How well do first-principles methods describe IrTe2 (C2)?

Volume: calculated: r²SCAN+rVV10 24.35 Å³/atom | measured: 23.77 Å³/atom (100 K, diffraction)